* orthorhombic Hf<sub>3</sub>NbC<sub>2</sub>N<sub>2</sub> [Pmm2]: HSE06 theoretical bandgap energy 0.0 eV
* trigonal Sr<sub>3</sub>OSe<sub>2</sub> [P-3m1]: PBEsol theoretical bandgap energy 1.9 eV
* KRb₂P (potassium rubidium phosphide) [Fm3̄m]: HSE06 theoretical bandgap energy 1.1 eV
* rhombohedral Pb<sub>4</sub>MgS<sub>5</sub> [R-3m]: HISS theoretical bandgap energy 0.9 eV
* trigonal Eu<sub>3</sub>Mg<sub>2</sub>Cu<sub>2</sub>P<sub>4</sub> [P-3m1]: HSE06 (remark: doubtful) theoretical bandgap energy 0.3 eV
* trigonal TePI [P3m1]: DD-RSH-CAM theoretical bandgap energy 1.1 eV
* tetragonal Zr<sub>2</sub>Sn [P4/nmm]: HSE12s theoretical bandgap energy 0.0 eV
* trigonal K<sub>2</sub>NaTa<sub>3</sub>O<sub>9</sub> [P-3m1]: HSE06 theoretical bandgap energy 3.6 eV
* monoclinic MnRe<sub>2</sub>FeB<sub>4</sub> [Pm]: HSE06 theoretical bandgap energy 0.0 eV
* CsIrS₂ (cesium iridium sulfide) [R3m]: TM theoretical bandgap energy 1.4 eV
* MgHfPtZn [F-43m], -0.75% biaxial strain in the (001) plane: HSE12s theoretical bandgap energy 0.0 eV
* tetragonal InO [I4/mmm], at 8 GPa: mBEEF theoretical bandgap energy 1.4 eV
* Sc2SiSe [P4/mmm]: HISS+SOC theoretical bandgap energy 0.0 eV
* Al5P2AsN2 [I-4m2], at 1.5 GPa: r2SCAN theoretical bandgap energy 1.5 eV
* orthorhombic SiC [I2<sub>1</sub>2<sub>1</sub>2<sub>1</sub>], at 20 GPa: vdW-DF2 theoretical bandgap energy 0.0 eV; vs measured: SiC (4H polytype, P63mc) at ambient pressure: band gap 3.26 eV
* rhombohedral ordered Mg<sub>0.5</sub>Cd<sub>0.5</sub>S [R3m], at 3 GPa: MS2 theoretical bandgap energy 2.4 eV